DFT results

crystal, functional, formation energy from the elements [eV/atom], lab value
MnP-type platinum monosilicide, "r2SCAN+rVV10, corrected for spin-orbit coupling", -0.66, formation enthalpy = -120 kJ/mol (298.15 K)